First-principles data

According to PET-OMat-S (machine-learned potential), Ru₂CoCuAl₄ [P4mm] has an atomic volume of 13.1 Å3/atom.

According to GGA-PBEsol, Cd₄OS₃ [Pmn2₁] has an atomic volume of 22.4 Å3/atom.

At the MS0 level, SiGeC4N8 [P-43m] shows an atomic volume of 21.7 Å3/atom.

At the GGA-PBEsol level, MnAlB [P2/m] shows an atomic volume of 10.8 Å3/atom.

According to GGA-PBEsol, CdHg₃S₂TeSe [Imm2] has an atomic volume of 28.3 Å3/atom.

At the SevenNet-l3i5 (machine-learned potential) level, A15 Nb₃Ga shows an atomic volume of 17.6 Å3/atom. In experiments on Nb3Ga (Pm-3n), the volume is 17.21 Å³/atom (diffraction).

At the MACE-MPA-0 (machine-learned potential) level, ZrV₂WN₂ [Pmma] shows an atomic volume of 12.0 Å3/atom.

According to SevenNet-0 (machine-learned potential), RuPdO₄ [Cmmm] has an atomic volume of 11.1 Å3/atom.

At the PBEsol0 level, zinc blende CdS [F4̄3m] shows an atomic volume of 24.6 Å3/atom. Experiment gives it a volume of 24.81 Å³/atom (diffraction).

According to r²SCAN, La₃YSb₃Bi [Immm] has an atomic volume of 34.4 Å3/atom.

According to GGA-PBEsol, SrCoN₂ [Cmce] has an atomic volume of 13.5 Å3/atom.

According to GGA-PBEsol, Sc3Hf2ZrIr6 [Cmmm] has an atomic volume of 16.7 Å3/atom.